DFT results

Compound, Symmetry, Case, Theory, Remark, Result, lab value
L12 Fe₃Pt, -, "(311) slab, 4.4 Å film", r2SCAN, -, mean NN distance 2.490 Å; separation of the film's two opposite outermost atomic planes 3.564 Å; minimum nearest-neighbour distance 2.463 Å, -
Hg₄Se₄TeZn, Imm2, "(100) slab, 8.6 Å film", PBEsol, -, E_surf 0.2 J/m2, -
Sc2ZnO4, Fd-3m, "Ga substituting for Zn, 1 in 4", HSE06, -, energy of substitution 1.6 eV, -
O₂Si, R32, "(101̄0) slab, 4.6 Å film", PET-MAD-S 1.6 (machine-learned potential), -, E_surf 1.2 J/m2, "O2Si (quartz, P3121): surface energy = 1.03 J/m² (single crystal, (10-10) face, fracture surface energy)"
BaPb₄Se₅, Immm, "(010) slab, 12.4 Å film", HSE06, -, EA 2.8 eV, -
GaInO₆Sc₂, R3̄, -, MACE-MPA-0+D3(BJ) (machine-learned potential), -, V/N 12 Å3/atom, -
orthorhombic HfO₃Sr, Pnma, "substitutional vanadium impurity at the Sr site, 1 in 8", evGW0@r2SCAN, -, calculated largest gap near E_F 3.287 eV; calculated E_LUMO − E_HOMO 3.287 eV, "HfO3Sr (Pnma): band gap = 6.1 eV (film, spectroscopic ellipsometry)"
GeInS₃, -, "Te_S in a sheet, 16.7% Te", LDA, doubtful, ionisation energy 6.2 eV, -
GaNiSc₂, P4/mmm, "V_Ni×, 32-atom cell, from the pure elements", PET-OMat-S (machine-learned potential), -, formation energy 1.4 eV, -
BrPoRh, C2/m, -, r2SCAN+D3(BJ), -, calculated energy gap 0.6 eV, -
PbZrO3, P21/c, "(110) surface, 8.7 Å film", MS-PBEl, -, EA 2.6 eV, -
SeSnTe, Pnma, "(010) slab, 8.0 Å film", PBEsol, -, E_surf 0.3 J/m2, -
CoMn₂O₄S₂, Cm, -, rVV10, -, calculated energy gap 0.0 eV, -
Au₄Ba₂SbSn₃, C222, "Cs_Ba, 1 in 6", rev-vdW-DF2, doubtful: it includes the strain energy of another functional's geometry, energy of substitution 1.8 eV, -
IrNiCuAg4, Cm, -, MACE-MPA-0 (machine-learned potential), -, modulus of rigidity (Hill average) 38.61 GPa; polycrystalline Young's modulus (Hill) 104.8 GPa; max. Γ phonon freq. (computed cell) 200.7 cm⁻¹; ΔE_mix vs. Cm IrNiCu₅ and Cm IrNiAg₅ 41.04 meV/atom; Poisson's ratio from the Hill-averaged bulk and shear moduli 0.357; longitudinal wave velocity of the polycrystalline aggregate 3.900 km/s, -
Mo₄S₅Te₃, Pm, "Sᵢ×, 24-atom cell", LDA, -, calculated largest gap near E_F 0.334 eV; calculated E_LUMO − E_HOMO 0.334 eV, -
Al₈EuFe₄, I4/mmm, "V_Fe×, 26-atom cell, from the pure elements", HSE06, doubtful: it includes the strain energy of another functional's geometry, formation energy 1.5 eV, -
Al₂Sc₃Zn₄, C2/m, "(110) slab, 7.7 Å film", r2SCAN+D3(BJ)-ATM, -, density of states N(E) averaged over approximately E_F ± 0.2 eV 0.748 states/eV per atom, -
VOF, P41212, "(001) surface, 9.1 Å film", HSE06, -, E_surf 1.4 J/m2, -
YLu2ScO6, R3, "neutral Lu vacancy (site 2 of 2), 30-atom cell", HSE06, -, calculated largest gap near E_F 4.230 eV; calculated E_LUMO − E_HOMO 0.057 eV; total magnetization of the cell 3 Bohr magnetons; maximum local spin moment 0.562 Bohr magnetons, -
Ca3AsClBr2, P4/mmm, "neutral As-on-Cl antisite, 28-atom cell", DD-RSH-CAM, doubtful, calculated largest gap near E_F 1.246 eV, -
Mg₃Pd₄Y, P4/mmm, "V_Mg× (site 3 of 3), 32-atom cell", HSE06, -, density of states N(E) averaged over approximately E_F ± 0.4 eV 0.320 states/eV per atom, -
BaZnP, -, "(010) film, about 12 Å thick (on the ordered crystal's own axes), with Cu for the outermost Zn", PBEsol, -, mean NN distance 2.509 Å; vertical distance between the top and bottom atoms 10.94 Å; nearest-neighbor distance between a substituted site and the rest of the film 2.162 Å, -
CoGaMn, I4mm, "(100) slab, 4.4 Å film", PBEsol, -, mean NN distance 2.420 Å; separation of the film's two opposite outermost atomic planes 3.049 Å; minimum nearest-neighbour distance 2.299 Å, -